WC-type NbN, under biaxial strain of +0.5% in the (0001) plane; DFT (LDA) (remark: without LO-TO splitting); top optical phonon 554 cm-1
Si₃Ge₂Sn (space group P3m1, no. 156), under biaxial strain of +2.4% in the (101̄0) plane; DFT-PBEsol; volume 23.8 Å³/atom
AlN, under biaxial strain of +1.6% in the (101̄0) plane; GLLB-SC; calculated smallest direct gap 6.637 eV; vs measured: unstrained AlN (hexagonal, P63mc): band gap 6.28 eV (0 K)
Ga₇Cr₂La₃ (space group Cmmm, no. 65); DFT-PBE; volume 22.1 Å³/atom
InGaN2 (space group R-3m), at 8 GPa; HSE06@PBE; calculated band gap 1.81 eV; vs measured: In0.5Ga0.5N (alloy, wurtzite, P63mc): band gap 1.75 eV (film, 295 K, optical absorption)
Mg3ReH7 (space group P63/mmc); DFT-PBEsol; energy of formation -0.30 eV/atom
Sn₄PbSe₅ (space group I4/mmm, no. 139); r2SCAN+rVV10 (remark: doubtful: it includes the strain energy of another functional's geometry); energy of formation -0.48 eV/atom
HgPb₂STe₂ (space group P3m1, no. 156), cell parameters taken from Cd₂HgSTe₂; r2SCAN0 (remark: doubtful: the step to a band edge, which was taken from another method's bands, may not hold here); calculated smallest direct gap 0.969 eV
CuAuI₂ (space group P3m1, no. 156); PET-OMat-S (machine-learned potential) (remark: without LO-TO splitting); top optical phonon 142 cm-1
ferroelectric CsH₂PO₄, under biaxial strain of -2.4% in the (001) plane; DFT-PBEsol; lattice constant a 4.757 Å; lattice constant b 6.116 Å; lattice constant c 8.001 Å; density 3.387 g/cm³; mean distance to the nearest neighbour 1.444 Å; shortest distance from P to its first shell of neighbours 1.517 Å; vs measured: CsH2PO4 (P21): a = 7.899, b = 6.294, c = 4.898 Å (100 K, on the paper's own axes); unstrained CsH2PO4 (monoclinic, P21/m): density 3.2 g/cm³
rock-salt InAs (space group Fm-3m); DFT-r2SCAN; density 6.851 g/cm³; mean distance to the nearest neighbour 2.844 Å; lattice constant a 5.687 Å; mean distance from the As site to its 6 nearest neighbours 2.844 Å; vs measured: InAs (zincblende, F-43m): density 5.667 g/cm³
Ag₂SrSi₂ (space group I4/mmm, no. 139), at 3 gigapascals; DFT-PBE; calculated band gap 0.00 eV
NbVLi₂O₆ (space group R3, no. 146); DFT-PBEsol; hole mass (harmonic mean over directions) 2.333 m_e
CrTiPb₂O₆ (space group P4/mmm, no. 123); DFT (LDA); net moment 0.20 μB/atom
BaAlGaO3F2 (space group P-62c); SevenNet-l3i5 (machine-learned potential); shear modulus (Hill average) 40.58 GPa; Young's modulus (Hill average) 105.4 GPa; elastic constant C11 135.1 GPa; elastic constant C12 80.71 GPa; elastic constant C13 53.12 GPa; elastic constant C33 143.0 GPa
InSbTe3, sheet; DFT-PBEsol; lattice constant a 4.234 Å; mean distance to the nearest neighbour 2.958 Å; height between the outermost atoms 7.067 Å; shortest distance from In to its first shell of neighbours 2.860 Å; longest distance from In to its first shell of neighbours 3.120 Å
SnZrMg₄O₈ (space group P2/m, no. 10), ε_biax = +4.5% in the (001) plane, all other strains zero; rev-vdW-DF2; mean electron mass 0.37 m_e
ZrSe₂ (space group Fm3̄m, no. 225); MACE-MPA-0 (machine-learned potential); energy relative to the P42/nmc structure 11.14 meV/atom
MoCsF₃ (space group Pm3̄m, no. 221); DFT-PBEsol; net moment 0.77 μB/atom
Ba₄RbSb₃O (space group I4/mcm, no. 140); DFT-PBE; density 4.935 g/cm³; mean distance to the nearest neighbour 2.892 Å; lattice constant a 9.051 Å; lattice constant c 16.69 Å; mean distance from the Rb site to its 4 nearest neighbours 3.645 Å; vs measured: a = 8.937 Å (X-ray diffraction)
LiMgPtSn (space group F-43m); DFT-PBEsol; volume 16.5 Å³/atom; vs measured: volume 16.36 Å³/atom (diffraction)
Al₂Mg₃N₄ (space group C2/c, no. 15), uniaxial [100] strain of +2.4%; DFT-r2SCAN; lattice constant a 10.10 Å; lattice constant b 7.162 Å; lattice constant c 5.431 Å; density 3.092 g/cm³; mean distance to the nearest neighbour 1.968 Å; shortest distance from Mg to its first shell of neighbours 2.120 Å; vs measured: unstrained Al2Mg3N4 (hexagonal): density 3.05 g/cm³
WTiO4 (space group Cmmm); DFT-PBEsol; energy of formation -2.52 eV/atom
AgW₃ (space group P2/m, no. 10); DFT-PBE; density of states within about 0.2 eV of the Fermi level 0.722 states/eV per atom